DFT results

Crystal; Space group; Case; Functional; Remark; Result; experimental value
MgGa2As2; R-3m; -; PET-MAD-S 1.6 (machine-learned potential); -; atomic volume 21.2 Å³ per atom; -
In3P2As; Imm2; [100] axis strained uniaxially by +4.5%; PET-OMat-S (machine-learned potential); -; atomic volume 28.0 Å³ per atom; -
WMo3N4; P-6m2; +2.4% shear, axes [11-20] and [1-100]; PET-OMAD-S (machine-learned potential); -; "ΔE vs. the undeformed cell 2.950 meV atom⁻¹; shear stress τ 4.067 GPa"; -
manganese gallium nitride; Pm-3m; -; DFT-PBEsol; -; ΔEf -0.43 eV per atom; -
CrCoAs; P4/nmm; -; DFT (LDA); -; atomic volume 12.0 Å³ per atom; -
MgZn3S4; Pmm2; +1% biaxial strain in the (001) plane; DFT-PBE; -; "maximum distance from Zn to its first-shell neighbors 2.380 angstrom; strain along the (001) plane normal -1.229 %"; -
SnGeTiSiO8; Imm2; -; SevenNet-l3i5 (machine-learned potential); -; "arithmetic mean of the Voigt and Reuss shear moduli 115.2 GPa; Young's modulus (Voigt–Reuss–Hill average) 293.0 GPa; Poisson's ratio νH in the Hill approximation 0.272; longitudinal wave velocity of the polycrystalline aggregate 8.281 km s⁻¹; transverse acoustic velocity vT in polycrystalline form 4.637 km s⁻¹; elastic Debye temperature θD 708.3 K"; -
PdPt2; Immm; -; EAM (force field); -; atomic volume 14.8 Å³ per atom; -
InAlP2; P-4m2; -3% uniaxial strain along [001]; MACE-MPA-0 (machine-learned potential); -; atomic volume 23.3 Å³ per atom; -
Pt2NiPdGe2Si2; Pm; -; DFT-PBEsol; -; atomic volume 14.8 Å³ per atom; -
ZrSi2; Fddd; -; CHGNet 0.3.0 (machine-learned potential); -; atomic volume 16.8 Å³ per atom; ZrSi2 (Cmcm): volume 16.79 Å³/atom (diffraction)
iridium oxide; P42/mnm; -; DFT-PBEsol; -; mean density of states in a window of roughly ±0.2 eV centred on EF 0.507 states/eV per atom; -
Hf3TiO8; P2/m; external pressure of 1.5 GPa; DFT-PBE; -; atomic volume 12.2 Å³ per atom; -
LaScTe3; P3m1; on the lattice of LaAlTe3; PBE+D3(BJ); -; harmonic mean of the directional hole effective masses 0.689 m_0; -
HfTiO4; I41md; +1.5% biaxial strain in the (001) plane; DFT-PBE; -; harmonic mean of the directional hole effective masses 3.287 m_0; -
rhombohedral Bi; R-3m; -; WC; -; atomic volume 34.4 Å³ per atom; volume 34.99 Å³/atom (4 K, diffraction)
GeSiO4; Cmmm; under biaxial strain of -2% in the (001) plane; GW (G₀W₀@PBE); -; computed bandgap energy 5.73 eV; -
TaMoSe4; P-6m2; -; rev-vdW-DF2; without LO-TO splitting; highest phonon wavenumber at q = 0 (without LO–TO splitting) 331 cm^-1; -
Ta2Nb3N5; P-6m2; -; DFT-PBEsol; -; "unit-cell edge length a 2.929 angstrom; length of lattice vector c 14.31 angstrom; crystallographic density Dx 11.09 g/cc; average nearest-neighbor distance ⟨dNN⟩ 2.213 angstrom"; -
NbWS3Te; P3m1; -; DFT-r2SCAN; doubtful: it includes the strain energy of another functional's geometry; ΔEf -0.78 eV per atom; -
Ga3NP2; P3m1; -; DFT-PBE; -; computed bandgap energy 0.00 eV; -
HfTiS4; P-3m1; -; SevenNet-l3i5+D3(BJ) (machine-learned potential); -; "arithmetic mean of the Voigt and Reuss shear moduli 31.97 GPa; Young's modulus (Voigt–Reuss–Hill average) 77.13 GPa; second-order elastic constant C11 138.3 GPa; second-order elastic constant C12 31.42 GPa; second-order elastic constant C13 12.67 GPa; second-order elastic constant C33 52.46 GPa"; -
HfSi3C2Ge2; P3m1; at 3 GPa; DFT-PBE; -; atomic volume 15.0 Å³ per atom; -
FeCoSi4; R-3m; -; revPBE; -; mean density of states in a window of roughly ±0.4 eV centred on EF 0.575 states/eV per atom; -
YScGa2N4; I-4; -; PET-OMat-S+D3(BJ) (machine-learned potential); -; ΔEf -1.06 eV per atom; -
Li2GeMoO6; R-3; +3% shear, axes [11-20] and [1-100]; DFT-PBEsol; -; "lowest q = 0 optical phonon frequency ν_opt (minus sign if imaginary) 107.8 cm^-1; average high-frequency dielectric constant 6.187; direction-averaged n(0) 2.487"; -
Cu2AlGaO4; P-3m1; -; PBE+U; -; "arithmetic mean of the Voigt and Reuss shear moduli 62.31 GPa; Young's modulus (Voigt–Reuss–Hill average) 164.6 GPa; second-order elastic constant C11 246.6 GPa; second-order elastic constant C12 77.63 GPa; second-order elastic constant C13 79.17 GPa"; -
IrPd3; P-6m2; external pressure of 6 GPa; PET-OMat-S (machine-learned potential); -; atomic volume 14.6 Å³ per atom; -
Ca3SbN; Pm-3m; [110] axis strained uniaxially by -2%; DFT-PBE; -; atomic volume 23.0 Å³ per atom; unstrained Ca3SbN (Pm-3m): volume 22.87 Å³/atom (diffraction)
TaNb4N5; Amm2; under biaxial strain of -0.8% in the (001) plane; DFT (LDA); -; computed bandgap energy 0.00 eV; -
Mg4SSeTe2; P4/mmm; -; DFT-PBE; -; CBM effective mass 0.25 m_0; -
Fe6Co6PtNi; P4mm; at 4 GPa; DFT-PBEsol; -; "mean density of states in a window of roughly ±0.4 eV centred on EF 0.912 states/eV per atom; near-EF spin polarization -60.45 %; maximum local spin moment 2.735 Bohr magnetons"; -